DFT results

Within HSE06, α-magnesium hydride in P42/mnm is found to have a calculated energy band gap of 4.84 eV.
zinc silicon nitride in R3m was studied in HSE06@PBE, where its calculated energy band gap equals 2.18 eV.
Within GW (G₀W₀@PBE), 2H-WS2 in P63/mmc is found to have a calculated energy band gap of 1.40 eV. When WS2 (P63/mmc) is measured, the band gap is 1.4 eV (layered van der Waals crystal, 300 K, ionic liquid-gated ambipolar transistor transfer curves).
Within HSEsol, CoLiCsF4 in P4/mmm (remark: not the ground state) is found to have a calculated energy band gap of 0.00 eV.
Within HSE06@PBE, Mo2S3Se in Pmn21 (ε_biax = -3% in the (010) plane) is found to have a calculated energy band gap of 1.33 eV. Experiment gives Mo2S3Se (alloy, P63/mmc) an optical gap of 1.79 eV (1 layer, photoluminescence).
Within rSCAN, InTlSeTe in Ima2 (ε_biax = +2% in the (010) plane) is found to have a calculated energy band gap of 0.79 eV.
Os2LiRb2O6 in R-3 was studied in PBE, where its calculated energy band gap equals 0.00 eV.
AlIn6BN2P6 in Imm2 (uniaxial strain ε = +2.25% along [010]) was studied in PBE, where its calculated energy band gap equals 0.00 eV.